ordered Cd0.75Hg0.25Se (P-43m) was studied in GGA-PBEsol, where its compression modulus equals 52 GPa.
ZnSiN2 (R3m) was studied in vdW-DF, where its compression modulus equals 152 GPa.
In experiments on RuAl (Pm-3m) at ambient pressure, the bulk modulus is 208 GPa. CsCl-type RuAl (pressure: 12 GPa) was studied in GGA-PBEsol, where its compression modulus equals 272 GPa.
In experiments on BeTe (zinc blende (B3), F-43m), the bulk modulus is 66.8 GPa (powder, 300 K). wurtzite BeTe was studied in GGA-PBEsol, where its compression modulus equals 61 GPa.
When AgCl (Fm-3m) is measured, the bulk modulus is 43.4 GPa (295 K, calculated from measured elastic constants). Within GGA-PBE, rock-salt AgCl (Fm-3m) is found to have a compression modulus of 43 GPa.
Experimentally, SrO (Fm-3m) at ambient pressure has a bulk modulus of 84.4 GPa (240 K, from single-crystal elastic constants). rock-salt SrO (Fm-3m) (at 6 GPa) was studied in GGA-PBEsol, where its compression modulus equals 120 GPa.
ordered CdTe0.25S0.75 (P-43m) was studied in PET-OMAD-S (machine-learned potential), where its compression modulus equals 53 GPa.
In the lab, ZnTe (F-43m) shows a bulk modulus of 51 GPa (cubic ZnS type, mean cation polyhedral modulus, equals crystal's by symmetry). ZnTe (F-43m) was studied in GGA-PBEsol, where its compression modulus equals 51 GPa.